Calculated properties

NaInPb (No. 129)
functional: DFT-HSE06
calculated band gap: 0.00 eV

RbPdH2F8 (No. 2)
functional: DFT-r2SCAN
calculated band gap: 0.27 eV

Sc7InS5 (No. 63)
functional: DFT-HSE06
calculated band gap: 0.00 eV

RbAuO2 (No. 63)
functional: GW (G0W0 from r2SCAN)
calculated band gap: 4.09 eV

Ba3TeSe2 (P-3m1)
functional: DFT-HSE06
calculated band gap: 2.41 eV

RhNbO4 (No. 65)
functional: DFT-r2SCAN
calculated band gap: 0.00 eV

AuGaS2 (No. 7)
functional: DFT-HSE06
calculated band gap: 1.97 eV

Sr3Cr2TiO9 (No. 5)
functional: DFT-HSE06
calculated band gap: 2.27 eV

AsSCl (No. 14)
functional: r2SCAN+rVV10
calculated band gap: 2.30 eV

Ta2Nb5Au (I4/mmm)
functional: DFT-r2SCAN
calculated band gap: 0.00 eV

Sr3Mg6In5 (No. 71)
functional: DFT-r2SCAN
calculated band gap: 0.00 eV

Cu2NiGeS4 (C2)
functional: DFT-HSE06
calculated band gap: 1.19 eV
experiment: Cu2NiGeS4 (I-4): band gap = 1.8 eV (film)

Cs3NaCa2F9 (No. 164)
functional: DFT-HSE06
calculated band gap: 0.07 eV

Ba2As2Se5 (No. 9)
functional: DFT-HSE06
calculated band gap: 0.00 eV
experiment: Ba2As2Se5 (monoclinic Ba2As2Se5 type, P21): band gap = 1.45 eV (powder, diffuse reflectance)

Ga4Al2O9 (No. 165)
functional: GW (G0W0 from r2SCAN)
calculated band gap: 6.43 eV

Zn3(AsO4)2 (No. 15)
functional: DFT-HSE06
calculated band gap: 4.51 eV